Li2MnF6 (lithium hexafluoromanganate(IV)) in P4_2/mnm
functional: PBE
largest atom-resolved magnetic moment: 2.39 μB
magnetization: 0.36 T
E(lowest non-FM order) − E(FM): 0.0 meV per magnetic atom

K2CaHfSe4 in P2/m
functional: HSE06
calculated VBM–CBM gap: 1.7 eV

BiMnSe2Br in R3m
functional: r2SCAN+rVV10
density: 6.25 g cm⁻³
energy above the convex hull of competing phases: 24 meV atom⁻¹
cohesive energy: 3.33 eV/atom

Pa2U2Sb3 in P-4m2
functional: PBE
total magnetic moment per atom: 0.0 Bohr magnetons per atom

Li2Mn3CuP3 in P4/nmm
functional: r²SCAN
atomic volume: 15 Å³/atom

NaNi2TeO6 in R3
functional: r2SCAN+rVV10
density: 5.70 g cm⁻³
cohesive energy: 4.35 eV/atom

CsOH·2H2O in I4mm
functional: r2SCAN+rVV10
atomic volume: 11 Å³/atom
measured: CsH5O3 (Pca21): volume = 11.31 Å³/atom (diffraction)

Sr3Fe9O16 in Cm
functional: r²SCAN
calculated minimum vertical gap between the valence and conduction bands: 0.24 eV

KMnCrF6 in F-43m
functional: PBE
largest atom-resolved magnetic moment: 4.11 μB
magnetization: 0.70 T
E(lowest non-FM order) − E(FM): 14 meV per magnetic atom

NbCoCuAl4 in P4/mmm
functional: r²SCAN
density: 5.25 g cm⁻³
energy above the convex hull of competing phases: 34 meV atom⁻¹
cohesive energy: 4.61 eV/atom
D(EF): 0.28 per eV per atom

ThFe12 in Cmmm
functional: r²SCAN
E_f: 0.2 eV/atom

NaSi2O4(OH) in P21
functional: r2SCAN+rVV10
calculated minimum vertical gap between the valence and conduction bands: 5.58 eV

Heusler LiAg2Sn
functional: the RPA on formation and cohesion (on PBEsol's orbitals)
cohesive energy in the random-phase approximation: 2.72 eV/atom

MnNbI6 in Pnnm
functional: r2SCAN+U+rVV10
density: 5.14 g cm⁻³
energy above the convex hull of competing phases: 29 meV atom⁻¹

SrZnBr4 in P-42_1c
functional: r2SCAN+rVV10
atomic volume: 30 Å³/atom

Ca3MoO6 in P21/c
functional: HSE06
calculated minimum vertical gap between the valence and conduction bands: 4.00 eV